In experiments on NbAgO3 (Pbcm), the volume is 12.15 Å³/atom (292 K, diffraction). When rhombohedral NbAgO₃ [R3̄] is calculated with PBE, the cell volume per atom is 14.1 Å³ per atom.

We ran PBEsol on rhombohedral Al₅Ni₂ [R3̄m] (+1.6% (0001) biaxial strain) and found that its cell volume per atom is 14.2 Å³ per atom.

When unstrained CrCuS2 (R3m) is measured, the volume is 16.35 Å³/atom (diffraction). We ran PBEsol on rhombohedral CrCuS₂ [R3m] (+2% (0001) biaxial strain) and found that its cell volume per atom is 16.1 Å³ per atom.

We ran PBEsol on monoclinic Zn₃CdO₄ [Cm] (+2% (100) biaxial strain) and found that its cell volume per atom is 13.1 Å³ per atom.

When cubic AlAgRhRu [F4̄3m] is calculated with r2SCAN, the cell volume per atom is 14.5 Å³ per atom.

Measurements on unstrained SiO2 (P3221) find a volume of 12.58 Å³/atom (298 K, diffraction). We ran PBEsol on orthorhombic SiO₂ [Ima2] (+0.5% (001) biaxial strain) and found that its cell volume per atom is 18.3 Å³ per atom.

We ran MACE-MPA-0 (machine-learned potential) on GeSi2O6 [C2] (-1.2% uniaxial strain along [001]) and found that its cell volume per atom is 13.5 Å³ per atom.

We ran PBEsol on monoclinic RbHS [P2₁/m] and found that its cell volume per atom is 25.4 Å³ per atom.

We ran SCAN on HfVWC2 [R3m] and found that its cell volume per atom is 11.8 Å³ per atom.

We ran PBE on monoclinic FeMnAs₂O₆ [Cm] (+0.5% (001) biaxial strain) and found that its cell volume per atom is 13.4 Å³ per atom.

When monoclinic ZrHfIn₄Si₂O₁₄ [Cm] is calculated with PBE, the cell volume per atom is 14.2 Å³ per atom.

Experimentally, MoN (P63mc) has a volume of 10.01 Å³/atom (diffraction). We ran BLYP on WC-type MoN [P6̄m2] and found that its cell volume per atom is 10.7 Å³ per atom.